Calculated properties

Within WC, the (010) surface of Ga3AsN2 (space group Cmc21) (8.9 Å film) is found to have an E_vac − E_VBM of 5.25 eV.
The (100) face of LaAlO3 (lanthanum aluminate) (space group I4/mcm, tetragonal) (t_film = 8.1 Å) was studied in PBE, where its E_vac − E_VBM equals 6.07 eV.
The (010) surface of ZrTiO4 (space group Pc) (14.9 Å film) was studied in PBEsol, where its E_vac − E_VBM equals 7.17 eV.
Within LAK, the (110) surface of SrCaTe2 (space group P4/mmm) (12.9 Å film) is found to have an E_vac − E_VBM of 4.84 eV.
The (11-20) face of CdZn4Se3Te2 (space group R3m, rhombohedral) (t_film = 8.3 Å) was studied in optB88-vdW, where its E_vac − E_VBM equals 5.53 eV.
The (001) face of rock-salt calcium selenide (space group Fm-3m, cubic) (t_film = 8.8 Å) was studied in HSE06@PBE, where its E_vac − E_VBM equals 5.34 eV.
Within r²SCAN+D3(BJ), an ultrathin sheet of SnPt2S6 (space group C2/m, monoclinic) (1-layer slab) is found to have an E_vac − E_VBM of 6.42 eV.
Within HSE06@PBE, the (010) face of monoclinic LiYO2 (t_film = 9.1 Å) is found to have an E_vac − E_VBM of 5.79 eV.
Within PBE, the (100) face of Cs2TiBrICl4 (space group I4mm, tetragonal) (t_film = 11.1 Å) is found to have an E_vac − E_VBM of 6.10 eV.
The (10-10) face of MgTe (magnesium telluride) (space group P6422, hexagonal) (t_film = 6.5 Å) was studied in HSE06@PBE, where its E_vac − E_VBM equals 5.76 eV.
The (11-20) surface of Pb2SeTe (space group R-3m) (4.4 Å film) was studied in HSE06, where its E_vac − E_VBM equals 5.08 eV.
Within PBE, the (001) face of monoclinic hafnium oxide (t_film = 10.4 Å) (remark: doubtful: the cells may differ in a second way, such as a distortion that only some of them made, so their differences needn't come from the stated change) is found to have an E_vac − E_VBM of 6.96 eV.
Within HSE03, an ultrathin sheet of ordered Hf0.5Zr0.5Se2 (space group P21/m, monoclinic) (2-layer stack) is found to have an E_vac − E_VBM of 5.85 eV.
Within vdW-DF-cx, an ultrathin sheet of Bi2Te3 (bismuth telluride) (space group R-3m, rhombohedral) (2-layer stack) is found to have an E_vac − E_VBM of 5.08 eV. In experiments on Bi2Te3 (R-3m), the ionisation energy is 5.3 eV (photoemission threshold).
Within PBE+rVV10L, an ultrathin sheet of SnSSe (space group P21/m, monoclinic) (2-layer stack) is found to have an E_vac − E_VBM of 6.07 eV.
The (010) face of Mg2ZnSi3N6 (space group Cm, monoclinic) (t_film = 4.6 Å) was studied in PBE, where its E_vac − E_VBM equals 5.04 eV.
Within PBE, the (11-20) face of AlBN2 (space group R3m, rhombohedral) (t_film = 7.2 Å) is found to have an E_vac − E_VBM of 4.83 eV.
Within r2SCAN, the (11-20) face of GaAl2PAs2 (space group P3m1, trigonal) (t_film = 5.9 Å) is found to have an E_vac − E_VBM of 5.60 eV.
Within HSE06+D3(BJ), the (11-20) face of ordered In0.5Ga0.5Sb (space group P3m1, trigonal) (t_film = 6.8 Å) is found to have an E_vac − E_VBM of 5.29 eV.
An ultrathin sheet of alpha-germanium selenide (space group Pnma, orthorhombic) (3-layer stack) was studied in LDA, where its E_vac − E_VBM equals 4.78 eV. In the lab, GeSe (orthorhombic (GeS-type, Pnma)) shows an ionisation energy of 5.47 eV (photoemission).
Within vdW-DF2, the (010) surface of SrSO3 (space group P21/m) (10.5 Å film) is found to have an E_vac − E_VBM of 6.31 eV.
Within PBEsol+D3, the (11-20) surface of InAlO3 (space group R3c) (10.3 Å film) is found to have an E_vac − E_VBM of 6.66 eV.
The (11-20) face of alpha-lithium aluminate (space group R-3m, rhombohedral) (t_film = 8.5 Å) was studied in r2SCAN, where its E_vac − E_VBM equals 6.15 eV.
The (11-20) face of NaLaOSe (space group R3m, rhombohedral) (t_film = 12.0 Å) was studied in PBE+D3, where its E_vac − E_VBM equals 3.77 eV.